First-principles data

When In4Se3S (space group P3m1, no. 156) is calculated with DFT (LDA), the E_form is -0.5 eV atom⁻¹.
When Ti4V2CN (space group P-3m1, no. 164) is calculated with DFT-PBE, the E_form is -0.6 eV atom⁻¹.
Experiment gives unstrained PbS0.5Se0.5 (alloy, Fm-3m) a band gap of 0.33 eV (300 K). We ran hybrid DFT (HSE06) on Pb2SSe (space group P2/m, no. 10) (under biaxial strain of +2% in the (010) plane) and found that its calculated band gap Eg is 0.6 eV.
We ran DFT (r2SCAN) on LuYIn2O6 (space group P3m1, no. 156) (external pressure of 9 GPa) (remark: doubtful) and found that its directional harmonic mean hole mass ⟨1/mh*⟩⁻¹ is 0.988 m_0.
When rhombohedral cesium germanium tribromide (shear strain of +0.75% between the [0001] and [11-20] directions) is calculated with r²SCAN+D3(BJ), the calculated band gap Eg is 0.7 eV.
When Ga3AlN4 (space group P3m1) (+2.4% biaxial strain in the (10-10) plane) is calculated with PET-OMat-S (machine-learned potential), the atomic volume is 12 A^3/atom.
When Cu4SiCO6 (space group C2) (at 2 GPa) is calculated with PW91, the calculated min. direct gap is 1.532 eV.
We ran DFT-PBE on InBi (space group Pm-3m) and found that its N(E) within ~0.2 eV of EF is 0.620 states/eV per atom, its avg. Fermi velocity vF is 10.96 10⁵ m/s and its total-energy difference E − E_F-43m is 58.61 meV/atom.